Calculated properties

1. Pt3Sb (space group I4/mmm): HSE06 with spin-orbit coupling calculated energy gap 0.00 eV
2. ZnSc2Se4 (space group Fd-3m): G0W0 with spin-orbit coupling calculated energy gap 1.40 eV [experiment: band gap = 1.33 eV (powder, band-to-band photoluminescence peak)]
3. GdY3RuI5 (space group P1): HSE calculated energy gap 0.51 eV
4. Li2C2O4·10H2O (space group C2/m, monoclinic): HSE calculated energy gap 5.42 eV
5. Cs4NaAgBi2 (space group C2/m, monoclinic): r²SCAN calculated energy gap 0.81 eV
6. Na2Mn2S3 (space group C2/c, monoclinic): HSE calculated energy gap 3.45 eV
7. nickel rhodite (NiRh2O4) (space group Fd-3m, cubic): HSE calculated energy gap 2.47 eV
8. GaAlO3 (space group R32, rhombohedral): HSE calculated energy gap 6.03 eV [experiment: GaAlO3 (alloy, R-3c): band gap = 6.45 eV (film, XPS energy-loss onset)]
9. tetragonal ZrOS (space group P4/nmm): HSE calculated energy gap 1.66 eV
10. V2OF2 (space group P-3m1, trigonal): HSE calculated energy gap 3.97 eV
11. VPd2Ge3 (space group Pmc21), no spin: r²SCAN calculated energy gap 0.00 eV
12. Al2VO4 (space group R-3m, rhombohedral): HSE calculated energy gap 0.00 eV
13. Fr4SnTe4 (space group P-43n, cubic): HSE calculated energy gap 2.32 eV
14. MgInF5 (space group C2/c, monoclinic): HSE calculated energy gap 7.07 eV
15. scheelite-type calcium selenate: r²SCAN calculated energy gap 4.46 eV
16. KCaGd3Y2O5Cl6 (space group P31m, trigonal): HSE calculated energy gap 1.50 eV
17. CaPb2SnPo2Te2 (space group Pmmm, orthorhombic): r2SCAN+rVV10 calculated energy gap 0.00 eV
18. NaAl(CO3)2 (space group R-3): evGW0 calculated energy gap 9.35 eV
19. Be13Si3B6C2 (space group I-43m, cubic): HSE calculated energy gap 0.94 eV
20. Bi2ZnTiO6 (space group R3): G0W0 with spin-orbit coupling calculated energy gap 3.91 eV
21. Ba6In4NHOF24 (space group P1): HSE calculated energy gap 3.47 eV
22. BiPO4 (space group Cmcm): HSE calculated energy gap 3.41 eV [experiment: BiPO4 (P21/c): band gap = 4.49 eV (powder, diffuse reflectance)]
23. Cu2RuO4 (space group P-3m1, trigonal): r²SCAN calculated energy gap 0.00 eV
24. In2SnO2 (space group Cmcm): r2SCAN+rVV10 calculated energy gap 0.00 eV
25. Fe3Co (space group R-3m, rhombohedral): r²SCAN calculated energy gap 0.00 eV
26. Zr2GeN4 (space group Pmma, orthorhombic): HSE calculated energy gap 0.00 eV
27. diiron trioxide (Fe2O3) (space group I2_12_12_1, orthorhombic): HSE calculated energy gap 2.48 eV [experiment: Fe2O3 (α): band gap = 2.2 eV (n-type)]
28. SrMg2O3 (space group Pmmn, orthorhombic): r²SCAN calculated energy gap 3.93 eV
29. Ba6Hf3TaMoReO18 (space group Pm, monoclinic): HSE calculated energy gap 1.66 eV
30. strontium dioxide (SrO2) (space group P4_332, cubic): r²SCAN calculated energy gap 2.45 eV
31. PdHf2O6 (space group P-31c, trigonal): r²SCAN calculated energy gap 1.68 eV
32. In7Si (space group R-3m, rhombohedral): GGA-PBEsol calculated energy gap 0.00 eV